Computed values

FeNi2Ge (space group P4/mmm), (001) in-plane biaxial strain of -1% | DFT-PBE (remark: not the ground state) | magnetic moment 0.61 μB/atom
Cr3O (space group P-31c), +2.4% uniaxial strain along [0001], other dimensions held | DFT-PBEsol | density of states within about 0.4 eV of the Fermi level 1.172 states/eV per atom | energy relative to the unstrained cell 6.716 meV/atom
FeCoF4 (space group Cmmm), -0.8% strain applied along the [010] axis | SevenNet-0 (machine-learned potential) | lowest optical phonon at the zone centre (negative if imaginary) 58.37 cm⁻¹
Ba2ZrPbO6 (space group P4/mmm), -1.2% biaxial strain in the (001) plane | HSE06@PBE | calculated band gap 1.64 eV
NbAs (space group I4_1md), (100) in-plane biaxial strain of -1.5% | HSE03 | calculated band gap 0.00 eV [measured: unstrained NbAs (I41md): band gap = 0 eV (a metal, no gap)]
PbZn2N2 (space group P-3m1) | DFT-PBE | volume 14.3 Å³/atom
W2SeTe3 (space group P3m1), at 6 gigapascals | DFT-r2SCAN | calculated band gap 0.46 eV
InAlO3 (space group R3c), +1% strain applied along the [1-100] axis | DFT-PBEsol | volume 10.3 Å³/atom
WMoO6 (space group P2_1) | PET-MAD-S 1.6 (machine-learned potential) (remark: doubtful: this method may have relaxed the cell to another structure than the given one) | volume 13.7 Å³/atom
open-framework Si (Si24) (space group Cmcm), at 4 GPa | PET-MAD-S 1.6 (machine-learned potential) | volume 20.8 Å³/atom [measured: Si (Fd-3m) at ambient pressure: volume = 20.02 Å³/atom (300 K, diffraction)]
AlNb2Mo3Co7 (space group R3m) | PW91 | density of states within about 0.4 eV of the Fermi level 1.167 states/eV per atom | spin polarisation near the Fermi level -4.18 % | largest spin moment on one atom 0.856 μB
bcc Nb | DFT-PBEsol | bulk modulus 185 GPa [measured: bulk modulus = 171 GPa (isothermal, K' fixed at ultrasonic value, high-pressure X-ray diffraction)]
LiCo6Bi4 (space group P-6m2) | DFT-PBE | volume 17.8 Å³/atom
InNbC2 (space group P63mc) | PET-OMAD-S (machine-learned potential) | shear modulus (Hill average) 40.74 GPa | Young's modulus (Hill average) 111.6 GPa | elastic constant C11 221.7 GPa | elastic constant C12 139.6 GPa | elastic constant C13 106.2 GPa | elastic constant C33 169.4 GPa
Sr2ZrHfO6 (space group Fm-3m) | DFT-r2SCAN (remark: doubtful) | mean distance to the nearest neighbour 2.228 Å | mean distance from the Hf site to its 6 nearest neighbours 2.053 Å
Ti3CoSi4 (space group Pm) | PET-OMat-S (machine-learned potential) (remark: without LO-TO splitting) | highest zone-center phonon 456 cm-1
hexagonal WO3 (space group P6/mmm) | revPBE | shear modulus (Hill average) 111.3 GPa | Young's modulus (Hill average) 274.2 GPa | energy relative to the P4/ncc structure 30.71 meV/atom | Poisson's ratio (Hill average) 0.232 | longitudinal speed of sound in a polycrystal 7.175 km/s
Hf2TiNbN4 (space group Imma), Imma chemical order, 46% hetero-pairs | DFT-r2SCAN | formation energy -1.79 eV/atom
NbWS2Te2 (space group P3m1) | PBE+D3(BJ) | elastic constant C33 67.18 GPa | elastic constant C44 3.16 GPa
WS3 (space group P6/mmm), at 6 GPa | DFT-r2SCAN | density of states within about 0.4 eV of the Fermi level 0.486 states/eV per atom
Ba2Sc4HfZrO12 (space group Pm), at 16 gigapascals | DFT-PBEsol | lattice constant a 5.257 Å | lattice constant b 7.979 Å | lattice constant c 5.509 Å | density 6.584 g/cm³ | mean distance to the nearest neighbour 2.074 Å | shortest distance from Ba to its first shell of neighbours 2.427 Å
HfTi3N4 (space group Pm-3m) | PET-OMAD-S (machine-learned potential) | volume 9.9 Å³/atom
Hg4TeSSe2 (space group Pm) | Stillinger-Weber (force field) | shear modulus (Hill average) 18.06 GPa | Young's modulus (Hill average) 48.57 GPa | Poisson's ratio (Hill average) 0.344 | longitudinal speed of sound in a polycrystal 3.060 km/s | transverse speed of sound in a polycrystal 1.490 km/s | elastic Debye temperature 163.0 K
wurtzite BP (space group P63mc) | HSE03 | calculated band gap 1.61 eV [measured: BP (zinc blende, F-43m): band gap = 2.0 eV]
ZrSn2S3Se3, 2D slab | DFT (LDA) | hole mass (harmonic mean over directions) 0.209 m_e
14H-SiC (space group P3m1), -0.8% uniaxial strain along [1-100] | DFT-r2SCAN | lattice constant a 3.061 Å | lattice constant c 35.25 Å | density 3.243 g/cm³ | mean distance to the nearest neighbour 1.876 Å | shortest distance from C to its first shell of neighbours 1.876 Å | longest distance from C to its first shell of neighbours 1.892 Å [measured: unstrained SiC (6H, P63mc): density = 3210 kg/m³, or 3.21 g/cm³ (300 K); unstrained SiC (P3m1): a = 3.08, c = 35.277 Å (diffraction)]
SnMoS2Se2 (space group P3m1), -0.8% biaxial strain in the (0001) plane | DFT (LDA) | density of states within about 0.2 eV of the Fermi level 0.281 states/eV per atom | energy relative to the unstrained cell 0.940 meV/atom | mean in-plane stress, positive in tension -0.967 GPa
Tl2MnCoBr6 (space group P-3m1), (0001) in-plane biaxial strain of +1.5% | DFT-PBEsol | magnetic moment 0.79 μB/atom
Na4RuPtSb4 (space group C2/m) | MACE-MPA-0 (machine-learned potential) | lowest optical phonon at the zone centre (negative if imaginary) 42.21 cm⁻¹
MoSSe (space group P-6m2), -1.6% strain applied along the [1-100] axis | PBE+D3(BJ) | mean transverse strain 0.300 %
GaAlNP (space group P3m1) | PET-OMAD-S (machine-learned potential) | formation energy -0.49 eV/atom
K4Li2AsP (space group Amm2), (001) in-plane biaxial strain of +1.5% | HSE06@PBE | calculated band gap 1.32 eV